crystal & space group & case & lab value & theory & result \\
\hline
Ti2CuGe & P4/mmm & +1% biaxial strain in the (001) plane, other dimensions held & - & HSE & DOS near E$_{F}$ (about ±0.2 eV) 0.686 states/eV per atom; ⟨v$_{F}$⟩ 3.389 10⁵ m/s; ΔE vs. the undeformed cell 2.798 meV/atom; mean in-plane stress σ$_{∥}$ (positive = tensile) 2.851 GPa \\
AlSc$_{2}$In$_{3}$N$_{6}$ & No. 156 & - & - & GGA-PBEsol & bulk modulus B 201 GPa \\
SnTe & No. 160 & - & SnTe (Fm-3m): volume 31.11 Å³/atom (diffraction) & r²SCAN & volume 32.8 Å^3/atom \\
Co$_{2}$CuAl$_{3}$ & No. 65 & - & - & PBEsol+DMFT & largest long-lived d-shell local moment in the paramagnetic state 0.240 μB; largest instantaneous d-shell moment m$_{inst}$ 1.325 μB; mass enhancement m*/m 1.442 \\